Computed values

Experimentally, Ba0.5Sr0.5TiO3 (alloy, Pm-3m) has a band gap of 3.46 eV (film, optical absorption edge). revPBE predicts that ordered Ba0.5Sr0.5TiO3 [No. 6] (+1.5% [100] uniaxial strain) has a calculated band gap of 2.02 eV.

HSE06@PBE predicts that ordered Sn0.25Ge0.5Si0.25O2 [No. 44] has a calculated band gap of 3.74 eV.